Compound & Symmetry & System & measured & Method & Remark & Average volume per atom [Å³ per atom] \\
\hline
BSeF & R3m & - & - & PET-MAD-S 1.6+D3(BJ) (machine-learned potential) & - & 15.7 \\
Ta3CrMo2Co3Pt3 & P-1 & - & - & HSE06 & doubtful: it relaxed to a cell whose proportions differ from the given one's by over 8% & 14.9 \\
BeCdGeS3O & P1 & -1% biaxial strain in the (010) plane & - & PBEsol & - & 18.1 \\
ScGeSe$_3$ & #36 & (010) in-plane biaxial strain of +0.5% & - & r2SCAN+rVV10 & - & 24.1 \\
W3Mo & Cmcm & - & - & PBEsol & - & 15.6 \\
TiIr5P & P4/mmm & - & - & HSE06 & - & 14.1 \\
CuPd & #166 & - & CuPd (Pm-3m): volume 13.34 Å³/atom (diffraction) & PBEsol & - & 13.1 \\
Ag$_3$Rb$_2$FrP$_2$ & #166 & - & - & rev-vdW-DF2 & - & 29.2 \\
CdTe$_5$ & #10 & - & - & MS1 & - & 30.9 \\
IrO2 & P42/mnm & - & volume 10.68 Å³/atom (diffraction) & HISS+SOC & - & 10.4 \\
InRh$_2$Fe & #123 & under uniaxial strain of -1.5% in the [100] direction & - & r2SCAN & - & 14.9 \\
cobalt monoboride & #62 & (010) in-plane biaxial strain of -3% & unstrained CoB (Pnma): volume 7.86 Å³/atom (diffraction) & TM & - & 7.3 \\